Calculated properties

Sn2CO6 [C222, No. 21], at 12 GPa; optB88-vdW; calculated band gap: 1.5 eV
InBPSb [R3m, No. 160]; PBE0@PBE; calculated band gap: 1.6 eV
Hg3Bi2S2Cl8 [C2/m]; r²SCAN+D3(BJ); calculated band gap: 3.4 eV [lab value: band gap = 3.26 eV (optical measurement)]
NaZn2Mg2 [I4/mmm]; LDA; calculated band gap: 0.0 eV
InGa7N8 [Cmm2]; HSE06@PBE; calculated band gap: 2.0 eV
HfZrCN [Cm, No. 8], +3% biaxial strain in the (010) plane; PBEsol; calculated band gap: 0.0 eV
cubic perovskite LaAlO3, +2% uniaxial strain along [110]; PBE0@PBE; calculated band gap: 5.6 eV [lab value: unstrained LaAlO3 (perovskite, R-3c): band gap = 5.6 eV]
Al2FeLa3O9 [P4/mmm, No. 123], -2.4% biaxial strain in the (001) plane; PBEsol; calculated band gap: 0.0 eV
cubic perovskite TiBaO3, -1% uniaxial strain along [001]; GW (G₀W₀@PBE); calculated band gap: 3.1 eV [lab value: unstrained TiBaO3 (Pm-3m): band gap = 3.41 eV (thermal gap from high-temperature equilibrium conductivity (above 600 C), conductivity minimum vs PO2)]
B-Nb2O5; HSE06+D3(BJ); calculated band gap: 4.0 eV [lab value: Nb2O5 (amorphous): band gap = 3.4 eV]
HfSSe [P-3m1, No. 164], P-3m1 order with 12% unlike pairs; HSE06@PBE; calculated band gap: 1.1 eV
perovskite-type NbRbO3 [Amm2, No. 38]; HSE06@PBE; calculated band gap: 4.0 eV
wurtzite GaP [P63mc], +2.4% uniaxial strain along [11-20], other dimensions held; PBE0@PBE; calculated band gap: 2.5 eV [lab value: GaP (P63mc): band gap = 2.19 eV (nanostructure, film, 10 K, photoluminescence excitation)]
Zr4Se3S [Pm-3m, No. 221]; PBE; calculated band gap: 0.0 eV
ZnCdS2 [P3m1, No. 156]; mBJ; calculated band gap: 2.9 eV
rutile MgF2 [P4_2/mnm, No. 136], +3% biaxial strain in the (001) plane; HSE06@PBE; calculated band gap: 8.9 eV [lab value: unstrained MgF2 (P42/mnm): band gap = 12.0 eV]
WMo3Se8 [P-6m2], on the lattice of WMo3S8; TASK; calculated band gap: 0.8 eV
Zn3MgSSe3 [Pm, No. 6], -1% biaxial strain in the (001) plane; PBE0@PBE; calculated band gap: 3.4 eV
MoWO6 [P4mm, No. 99], +2% biaxial strain in the (001) plane; PBEsol (remark: doubtful: the gap is so narrow that the bands may be crossed or inverted); calculated band gap: 0.1 eV
GaScN2 [P4/mmm, No. 123], +1% biaxial strain in the (100) plane, other dimensions held; LDA; calculated band gap: 0.0 eV
Mg4CdO5 [I-4m2, No. 119], -2.4% biaxial strain in the (001) plane; B3LYP; calculated band gap: 3.7 eV
As4S4TeSe [Imm2, No. 44]; r²SCAN+rVV10; calculated band gap: 1.7 eV
GeBiSbS4, sheet; HSE06@PBE; calculated band gap: 1.5 eV
Cs2AuInBr6 [Fm-3m], at 1.5 GPa; HSE06+D3(BJ); calculated band gap: 0.0 eV
Hg5S2Se2Te [I-4m2, No. 119]; HSE03; calculated band gap: 0.0 eV
Sc2GeSiO7 [C2/m, No. 12], C2/m order with 0% unlike pairs; PBE0; calculated band gap: 7.1 eV
AlBNP [P-6m2, No. 187], -2.4% biaxial strain in the (0001) plane, other dimensions held; HSE06@PBE; calculated band gap: 1.1 eV
wurtzite GaN; HSE06@PBE; calculated band gap: 3.2 eV [lab value: band gap = 3.4 eV (bulk)]
SnSi5C6 [Cm, No. 8], +1.2% biaxial strain in the (001) plane; GFN1-xTB (tight binding); calculated band gap: 1.8 eV
Na3SbSe3 [P2_13, No. 198]; HSE06@PBE; calculated band gap: 2.7 eV
Zn2Cd3Mg3S8 [C2/m, No. 12]; vdW-DF-cx; calculated band gap: 0.8 eV
Sn5In2 [C2/m, No. 12], +2% uniaxial strain along [100]; RPBE; calculated band gap: 0.0 eV